At the r2SCAN+rVV10 level, Zr2S3Te in P3m1, trigonal shows a lowest zone-center optical phonon frequency (negative if imaginary) of 26.25 1/cm.
According to PBEsol on HSE06 bands + spin-orbit coupling, As2SSe2 in R-3m, rhombohedral has an orientation-averaged electron mobility at room temperature of 473.3 cm²/(V s), a 300 K electron mobility parallel to the basal plane of 603.8 cm²/(V s), a μe,∥c (300 K) of 212.3 cm²/(V s), a μn (∥ strain plane, avg., 300 K) of 603.8 cm²/(V s), a mobility of electrons along the normal to the strained plane at room temperature of 212.3 cm²/(V s) and a μh (300 K, directional average) of 117.5 cm²/(V s).
At the HSEsol level, AuInS2 in P-4m2, tetragonal shows a calculated Eg^dir of 0.195 eV.
At the HISS level, Mg2La3Zn in Cmmm, orthorhombic shows a calculated electronic band gap of 0.0 eV.
According to r2SCAN, In2GaN3 in P-3m1 (at 15 GPa) has a V/N of 11 Å3/atom.
According to HSE06, IrCu in I4_1/amd, tetragonal has a calculated electronic band gap of 0.0 eV.
According to LAK, WMoGe4 in Cmmm has a mean density of states in a window of roughly ±0.2 eV centred on EF of 0.125 states/eV per atom.
At the G0W0+BSE level, Ba2AlTaO6 in Fm-3m, cubic (15 GPa) shows an Eb (lowest direct exciton) of 0.697 eV and a refractive index n at 589 nm with electron-hole interaction of 2.195.
According to SevenNet-0 (machine-learned potential), Mo3Rh2Pt in P4/mmm, tetragonal has a lowest zone-center optical phonon frequency (negative if imaginary) of 63.08 1/cm.
According to HSE12s, YAgZnAl2 in I4mm (remark: without LO-TO splitting) has a highest-frequency Γ mode without LO–TO splitting of 282 1/cm.
According to r2SCAN+D3(BJ), TiWSSe3 in P3m1, trigonal has a V/N of 21 Å3/atom.
At the r2SCAN0 level, ZnGa2STe2Se in P1, triclinic (under biaxial strain of +0.8% in the (100) plane) shows a calculated Eg^dir of 2.684 eV.
At the BEEF-vdW level, CsAgPbF6 in P312, trigonal shows a V/N of 24 Å3/atom.
According to PET-OMat-S+D3(BJ) (machine-learned potential), OsAsSb in Pmn2_1, orthorhombic has a bulk modulus B of 162 GPa.
At the HSE06+D3 level, CaAl2S4 in R-3m, rhombohedral (+1.5% shear deformation between [1-100] and [0001]) shows a calculated Eg^dir of 2.783 eV, an energy relative to the unstrained structure of 0.157 meV per atom and a shearing stress (τ) of 0.153 GPa. Experiment gives unstrained CaAl2S4 (Fddd) a band gap of 4.63 eV (single crystal, 300 K, optical energy gap).
At the r2SCAN level, NaZnSb in F-43m shows a V/N of 25 Å3/atom. Experimentally, NaZnSb (P4/nmm) has a volume of 24.61 Å³/atom (diffraction).
At the BLYP level, Mg2GeSe4 in Fd-3m, cubic (1.5 GPa) shows a V/N of 24 Å3/atom.
At the LDA level, ZrTiPt in Imma shows a mean density of states in a window of roughly ±0.2 eV centred on EF of 1.024 states/eV per atom.
According to GFN1-xTB (tight binding), hcp Ru (+1.5% axial strain in the [11-20] direction) has an energy relative to the unstrained structure of 3.772 meV per atom and a longitudinal stress in uniaxial tension (+) or compression (−) of 5.172 GPa.
At the PBEsol+DMFT level, Ta2CrRuN2 in P4mm shows a calculated electronic band gap of 0.0 eV.
According to MACE-MPA-0 (machine-learned potential), MgIn3O in Pm-3m, cubic has a heat of formation of -0.3 eV/atom.
At the r2SCAN level, Cs3La3TeS5 in Cm, monoclinic shows a Γ-point frequency of the computational cell's topmost phonon branch of 234.8 1/cm and a mixing enthalpy with respect to R3m CsLaTe2 and R3m CsLaS2 of 16.16 meV per atom.
At the PET-OMat-S (machine-learned potential) level, RhPt2Zn in Cmmm, orthorhombic shows a lowest zone-center optical phonon frequency (negative if imaginary) of 57.93 1/cm.
At the r2SCAN level, ZrTiPd2Cu2Al2 in P-4m2, tetragonal shows a heat of formation of -0.6 eV/atom.
According to PBEsol, Sc3Bi2 in R-3m, rhombohedral has a mean density of states in a window of roughly ±0.2 eV centred on EF of 1.075 states/eV per atom, a shear modulus (VRH average) of 25.51 GPa, a Young's modulus (Voigt–Reuss–Hill average) of 66.04 GPa, a c11 of 80.63 GPa, a c12 of 39.56 GPa and a c13 of 35.70 GPa.
According to r2SCAN, Zr3Cu2AuGa3Sn3 in P-1, triclinic has a heat of formation of -0.4 eV/atom.
At the PET-OMAD-S (machine-learned potential) level, HfSiSe in P4/nmm, tetragonal shows a shear modulus (VRH average) of 74.97 GPa, a Young's modulus (Voigt–Reuss–Hill average) of 184.8 GPa, a c11 of 212.3 GPa, a c12 of 84.11 GPa, a c13 of 77.94 GPa and a c33 of 148.2 GPa.
According to PET-MAD-S 1.6+D3(BJ) (machine-learned potential), SrCaRuH6 in F-43m has an aggregate shear-wave velocity VS of 3.215 km/s and a ΘD (elastic) of 475.8 K.
According to r2SCAN, In4Al3N6As in R3m has a crystallographic density Dx of 5.567 g/cm^3, a mean distance to the closest neighbouring atom of 2.034 angstrom, an a of 3.456 angstrom, a length of lattice vector c of 60.49 angstrom and an avg. NN distance at the N site (4 neighbors) of 2.092 angstrom.
At the WC level, PdNiO2 in R-3m shows a mean density of states in a window of roughly ±0.2 eV centred on EF of 0.600 states/eV per atom and a mean Fermi velocity ⟨vF⟩ of 3.114 10⁵ m/s.
At the SevenNet-0 (machine-learned potential) level, Bi2ZrO5 in Cmc2_1, orthorhombic shows a heat of formation of -2.0 eV/atom.
According to r2SCAN, phi-AgIn2 in I4/mcm, tetragonal (under biaxial strain of -1% in the (001) plane) has a crystallographic density Dx of 8.415 g/cm^3 and a mean distance to the closest neighbouring atom of 2.927 angstrom.